## cubic gallium mononitride
PET-OMAD-S (machine-learned potential) results
remark: without LO-TO splitting
maximum zone-center phonon frequency (no LO-TO splitting): 530 cm^-1
experimental value: highest zone-centre phonon 552 cm⁻¹

## orthorhombic Fe₂CoPd₂Ni (space group Amm2)
EAM (force field) results
remark: without LO-TO splitting
maximum zone-center phonon frequency (no LO-TO splitting): 259 cm^-1

## Sr2NBr (space group R-3m), on the lattice of Sr2NCl
GGA-PBE results
remark: without LO-TO splitting
maximum zone-center phonon frequency (no LO-TO splitting): 374 cm^-1

## cubic GeAl₂O₄ (space group Fd-3m)
MACE-MPA-0 (machine-learned potential) results
remark: without LO-TO splitting
maximum zone-center phonon frequency (no LO-TO splitting): 684 cm^-1

## rhombohedral GaAlSb₂ (space group R3m), biaxially strained by +1% in the (0001) plane
GGA-PBE results
remark: without LO-TO splitting
maximum zone-center phonon frequency (no LO-TO splitting): 304 cm^-1

## trigonal S (elemental sulfur) (space group P3₂21), biaxially strained by +0.75% in the (0001) plane
PET-OMAD-S+D3(BJ) (machine-learned potential) results
remark: without LO-TO splitting
maximum zone-center phonon frequency (no LO-TO splitting): 490 cm^-1
experimental value: unstrained S (Fddd): highest zone-centre phonon 476.8 cm⁻¹ (vibrational spectroscopy below 20 K)

## orthorhombic TiTa₂NbAl₁₂ (space group Pmmm)
PET-MAD-S 1.6 (machine-learned potential) results
remark: without LO-TO splitting
maximum zone-center phonon frequency (no LO-TO splitting): 357 cm^-1

## PdCuSn2 (space group P-3m1)
SevenNet-0 (machine-learned potential) results
remark: without LO-TO splitting
maximum zone-center phonon frequency (no LO-TO splitting): 206 cm^-1